Simulation summary

Calculations on monoclinic Pd5Sn in No. 5 with GGA-PBEsol (remark: doubtful: it relaxed to a cell whose proportions differ from the given one's by over 8%) yield an average volume per atom of 15.3 A^3/atom. Calculations on monoclinic Li3PSSe3 in No. 8 with r²SCAN yield a harmonic mean of the directional hole effective masses of 1.104 m_e. With GGA-PBEsol, we obtain for tetragonal Ba2CdTe2F2 in No. 115 (on the lattice of Ba2ZnTe2F2) a computed lowest direct band-gap energy E_dir of 1.832 eV. With GGA-PBEsol, we obtain for tetragonal In4BP5 in No. 119 a shear modulus (VRH average) of 34.35 GPa, a Hill Young's modulus EH of 89.58 GPa, an elastic tensor component C11 of 122.7 GPa, an elastic tensor component C12 of 39.83 GPa and an elastic tensor component C13 of 60.27 GPa. With r²SCAN, we obtain for BaPdBiO6 in P312 (on the lattice of BaPdSbO6) a mean NN distance of 2.045 Å and an average Bi-site bond length (6 nearest neighbors) of 2.091 Å. With SevenNet-0 (machine-learned potential), we obtain for tetragonal VCrNi8 in No. 83 (+2.4% biaxial strain in the (001) plane) a lowest zone-center optical phonon frequency (negative if imaginary) of 125.7 cm^-1. Calculations on Hf2WPd in P4/mmm (+1.5% uniaxial strain along [110]) with r²SCAN (remark: without LO-TO splitting) yield a highest phonon wavenumber at q = 0 (without LO–TO splitting) of 168 cm^-1. With GW (G₀W₀@PBEsol), we obtain for tetragonal CsRbCd2P2 in No. 99 (on the lattice of CsRbCd2As2) a computed bandgap of 0.88 eV. Calculations on trigonal SiGe4C in No. 156 (at 1.5 GPa) with r²SCAN yield a lowest zone-center optical phonon frequency (negative if imaginary) of 68.71 cm^-1. With Stillinger-Weber (force field), we obtain for trigonal Cd3Zn3S2Te4 in No. 156 (+2.25% shear strain between [1-100] and [0001]) (remark: without LO-TO splitting) a highest phonon wavenumber at q = 0 (without LO–TO splitting) of 390 cm^-1. With PET-OMAD-S+D3(BJ) (machine-learned potential), we obtain for trigonal Mg6Se5O in No. 157 a K0 of 58 GPa. Calculations on cubic Cs2CdSnCl6 in No. 225 with MS2 (remark: doubtful: it includes the strain energy of another functional's geometry) yield a formation energy from the elements of -1.58 eV/atom. Calculations on tetragonal Cd2SeTe in No. 122 with PET-OMat-S+D3(BJ) (machine-learned potential) yield an average lattice thermal conductivity at 300 K of 3.941 W/m·K, a phonon thermal conductivity perpendicular to the c-axis at 300 K of 3.953 W/m·K, a lattice thermal conductivity in the c direction at 300 K of 3.917 W/m·K and an average κL at 300 K (isotopically pure) of 3.983 W/m·K. Experiment gives SO2 (Aea2) at ambient pressure a volume of 18.45 Å³/atom (143 K, diffraction). With r2SCAN+D3(BJ)-ATM, we obtain for orthorhombic sulfur dioxide in No. 19 (at 4 GPa) an average volume per atom of 13.9 A^3/atom. With vdW-DF, we obtain for tetragonal Ta3RuCd2 in No. 123 a formation energy from the elements of 0.11 eV/atom. With PBEsol+DMFT, we obtain for orthorhombic YZn3Co2 in No. 65 a computed bandgap of 0.00 eV. Calculations on tetragonal ScPdCuGe2 in No. 119 (-1.2% biaxial strain in the (001) plane) with SevenNet-l3i5 (machine-learned potential) (remark: without LO-TO splitting) yield a highest phonon wavenumber at q = 0 (without LO–TO splitting) of 305 cm^-1. With GGA-PBEsol, we obtain for tetragonal MgAgP in No. 129 an average volume per atom of 17.3 A^3/atom. Calculations on trigonal Os3As2 in No. 164 with HSE (remark: without LO-TO splitting) yield a highest phonon wavenumber at q = 0 (without LO–TO splitting) of 289 cm^-1. Calculations on Pb2ZnO2BrCl in Cm with MACE-MPA-0 (machine-learned potential) (remark: doubtful: it includes the strain energy of another functional's geometry) yield a formation energy from the elements of -1.32 eV/atom. With SCAN+rVV10, we obtain for rhombohedral GeSbTe3 in No. 160 a DOS near EF (about ±0.2 eV) of 0.490 states/eV per atom. With r2SCAN+SOC, we obtain for rhombohedral BaPdCdGa in No. 160 (-1% uniaxial strain along [0001]) a computed bandgap of 0.00 eV. With r²SCAN, we obtain for monoclinic Cu2CdSiSSe3 in No. 8 (+0.8% uniaxial strain along [100]) a lowest zone-center optical phonon frequency (negative if imaginary) of 49.79 cm^-1. With r²SCAN, we obtain for delta-AuSn in P63/mmc an in-plane ρ0 × λ (⊥ c) of 10.53 10⁻¹⁶ Ω m² and a ρλ along the c-axis of 12.09 10⁻¹⁶ Ω m².